* CaMnS₄Si in C2/c, monoclinic: r2SCAN meta-GGA cell volume per atom 22.5 Å3/atom
* Ca2Al3 in Fdd2: r2SCAN meta-GGA cell volume per atom 24.5 Å3/atom
* B₂Ta in R3̄m, rhombohedral: DFT (PBEsol) cell volume per atom 9.3 Å3/atom [observed: B2Ta (P6/mmm): volume = 8.81 Å³/atom (diffraction)]
* RbCu2I2Br in Imm2: r²SCAN+rVV10 cell volume per atom 31.3 Å3/atom
* AgNaSb₂ in Pna2₁, orthorhombic: HSE06 hybrid DFT cell volume per atom 28.1 Å3/atom
* MgCd2In2As2Se2S in Imm2: r2SCAN meta-GGA cell volume per atom 27.4 Å3/atom
* ReRuSi₂ in Fm3̄m, cubic: DFT (PBEsol) cell volume per atom 12.7 Å3/atom
* AlBCMgO₆ in R3, rhombohedral: r²SCAN+rVV10 cell volume per atom 8.6 Å3/atom
* As₆Be₆Mn₂Sn in P3̄1m, trigonal: r2SCAN meta-GGA cell volume per atom 16.5 Å3/atom
* GaLiPd in P3̄m1, trigonal: r2SCAN meta-GGA cell volume per atom 14.0 Å3/atom
* MgN₂ in R3̄m, rhombohedral: vdW-DF3-opt2 cell volume per atom 10.3 Å3/atom
* LiNb₃O₈ in C2/c, monoclinic: HSE06 hybrid DFT cell volume per atom 11.4 Å3/atom [observed: LiNb3O8 (P21/c): volume = 11.39 Å³/atom (diffraction)]